wolframite-type GaTaO4 [P2/c], (001) biaxial strain, ε = +3%
functional: MACE-MPA-0+D3(BJ) (machine-learned potential)
strain-induced change in total energy: 18.53 meV per atom
average in-plane normal stress (+ tensile, − compressive): 8.490 GPa

Ti-Fe-Ga compound TiFeGa [I4mm], same cell size and shape as VFeGa
functional: PET-OMat-S (machine-learned potential)
bulk modulus: 183 GPa

Mn2RuZnC [P4/mmm]
functional: LDA
remark: not the ground state
E_f: 0.1 eV/atom

lithium vanadium telluride LiVTe2 [P6_3/mmc]
functional: HSE06
atomic volume: 21 Å³ per atom

K2GeF6 [P-3m1]
functional: PBEsol
atomic volume: 14 Å³ per atom
observed: volume 14.13 Å³/atom (diffraction)

AlB2-type VB2
functional: r2SCAN
lowest Γ-point phonon frequency excluding acoustic modes (imaginary reported as negative): 478.2 cm⁻¹

AgAlS2 [R3m]
functional: PBEsol
atomic volume: 18 Å³ per atom
observed: AgAlS2 (P3m1): volume 18.14 Å³/atom (diffraction)

Ta-Ru-Ag compound Ta4Ru5Ag [C2/m]
functional: r2SCAN
calculated energy gap: 0.0 eV

PdRu6Sn4 [P3m1], at 6 GPa
functional: AM05+SOC
calculated energy gap: 0.0 eV

zirconium tantalum niobium nitride Zr2Ta3NbN2 [P4mm]
functional: HSE06
calculated energy gap: 0.0 eV

Ti8AsP3Sb4 [I4/mmm]
functional: r2SCAN
density of states N(E) averaged over approximately EF ± 0.4 eV: 0.622 states/eV per atom

In2AlAsSb2 [F222]
functional: BEEF-vdW
density of states N(E) averaged over approximately EF ± 0.2 eV: 0.407 states/eV per atom

barium lanthanum iron sulfide BaLa2FeS5 [I4/mcm], nonmagnetic calculation
functional: revM06
calculated smallest direct gap: 3.179 eV

potassium palladium zinc chloride K2PdZn2Cl8 [C2/m]
functional: PET-OMat-S (machine-learned potential)
E_f: -1.4 eV/atom

Al3SbAs2 [P-3m1], P3m1 chemical order, 17% hetero-pairs
functional: HSE06
remark: doubtful: it includes the strain energy of another functional's geometry
E_f: -0.2 eV/atom

Pb2GeO4 [I4/mmm], at 16 GPa
functional: r²SCANh
calculated energy gap: 2.5 eV

tin oxide SnO [Cmce], under 4 GPa
functional: rev-vdW-DF2
hole effective mass (harmonic mean over directions): 0.902 m0

monoclinic benzene (C6H6), under 2 GPa
functional: HSE06+D3
remark: doubtful: two programs disagree under rVV10
ΔV/V0: -13.54 %

Na6AsPS8 [Pm], -1% uniaxial strain along [001]
functional: PBEsol
atomic volume: 26 Å³ per atom

Ti4NbC3N2 [R-3m]
functional: OFR2
remark: doubtful: it includes the strain energy of another functional's geometry
E_f: -1.4 eV/atom

LiNbO3-type ZnSnO3 [R3c], +3.6% uniaxial strain along [1-100]
functional: HSE06
mean strain normal to the load axis: -1.137 %

Sn5C2Ge3 [R3m]
functional: PET-OMAD-S (machine-learned potential)
remark: without LO-TO splitting
maximum zone-center phonon frequency (no LO-TO splitting): 531 cm⁻¹

zirconium telluride ZrTe [I4_1md]
functional: RPA@r²SCAN
E_f: -1.0 eV/atom

C4H8I4Sn [P-421c], at 6 GPa
functional: rVV10
atomic volume: 15 Å³ per atom
observed: C4H8I4Sn (P-421c) at ambient pressure: volume 19.25 Å³/atom (298 K, diffraction)